First-principles data

[DFT (r2SCAN)] Sc2TiB4N (space group R3m): formation enthalpy = -1.22 eV atom⁻¹
[DFT (r2SCAN)] LiAs3O8 (space group Cmmm): formation enthalpy = -1.34 eV atom⁻¹
[DFT (r2SCAN)] Sc2CO (space group R-3m): formation enthalpy = -2.13 eV atom⁻¹
[DFT (r2SCAN)] Cd2PI (space group P41212): formation enthalpy = -0.39 eV atom⁻¹
[hybrid DFT (HSE06)] ZnInAl2As3Se (space group R3m): formation enthalpy = -0.59 eV atom⁻¹
[r²SCAN+rVV10] BeSiS3 (space group C2221): formation enthalpy = -0.91 eV atom⁻¹
[r²SCAN+rVV10] ordered Ga0.2Al0.8P (space group Cmc21): formation enthalpy = -0.68 eV atom⁻¹
[hybrid DFT (HSE06)] Bi2O2Se (space group I4/mmm): formation enthalpy = -0.90 eV atom⁻¹; vs lab value: formation enthalpy -438 kJ/mol (give or take 0.035, at 298 K, from decomposition pressures)